First-principles data

- NaTa2NbO6 in Immm, No. 71, ISPIN = 1: r2SCAN cell volume per atom 11.9 Å3/atom
- Fe5NiAs6 in C2/m, No. 12: r2SCAN cell volume per atom 14.7 Å3/atom
- UAsS in P4/nmm, No. 129: PBEsol (remark: the magnetic order is undecided) magnetization M 0.75 μB/atom; vs experiment: saturation moment per atom = 0.39 μB (4.2 K, spontaneous moment from easy-axis magnetisation)
- α-lithium alanate: DD-RSH-CAM calculated band gap 7.55 eV
- UMn4Al8 in I4/mmm, No. 139: r2SCAN crystallographic density D_x 5.52 g/cc, E_hull (compound itself excluded from the hull) -7 meV per atom, atomization energy per atom 3.93 eV atom⁻¹, N(E_F) 0.44 per eV per atom; vs experiment: density = 5.6 g/cm³ (ThMn12 type, X-ray density)
- CaBeSiO4 in I-4, No. 82: r2SCAN magnetization M 0.00 μB/atom
- NiTiS2 in P3m1, No. 156: PBEsol formation energy per atom -1.13 eV atom⁻¹
- Cs2Tl3I5Br2 in Pmmm, No. 47: HSE06 calculated band gap 1.83 eV